First-principles data

cubic thallium hexachloroplatinate (Tl2PtCl6) [Fm-3m] | DD-r2SCANH with spin-orbit coupling | excess of the least direct gap over the band gap by DD-r2SCANH: 0.07 eV
cubic iron(III) fluoride (FeF3) [Fd-3m] | r2SCAN+U | density: 2.69 g/cm³ | energy above competing phases: 31 meV/atom; vs expt.: FeF3 (R-3c): density = 3.52 g/cm³ (293 K)
hexagonal niobium dioxide (NbO2) [P6_3/mmc] | DFT-r2SCAN | density: 5.44 g/cm³ | cohesive energy: 6.47 eV/atom | states at Fermi level: 0.45 per eV per atom; vs expt.: NbO2 (I41/a): density = 5.9 g/cm³ (X-ray); NbO2 (tetragonal, I41/a): cohesive energy = 6.9272 eV per atom (0 K)
rhombohedral europium borate (EuBO3) [R-3c] | the Hubbard-I limit (on PBEsol, with multiplets scaled to measurement) | charge-transfer energy from the filled bands to the 4f shell: 3.05 eV | valence of the lanthanide in the Hubbard-I limit: 3
BaHgSi [P63/mmc] | r2SCAN+rVV10 | bulk modulus: 49 GPa
hexagonal U3TaSb5 [P6_3/mcm] | r2SCAN+rVV10 | formation energy: -0.53 eV per atom
β-aluminum titanate | DFT-HSE06 | magnetic moment: 0.00 μB per atom
Fe2O2(CO3) [Cc] | DFT-PBE | formation energy: -1.25 eV per atom
cubic zinc polonide (ZnPo) [F-43m] | HSEsol | volume: 30.9 Å³ per atom; vs expt.: volume = 31.39 Å³/atom (diffraction)
hexagonal CuVI3 [P6_3/m] | DFT-r2SCAN | volume: 31.1 Å³ per atom
monoclinic Sr2CoTi2O7 [C2/c] | r2SCAN+U | density: 4.57 g/cm³
orthorhombic CaBiO2I [Cmcm] | G0W0 with spin-orbit coupling | theoretical band gap: 4.23 eV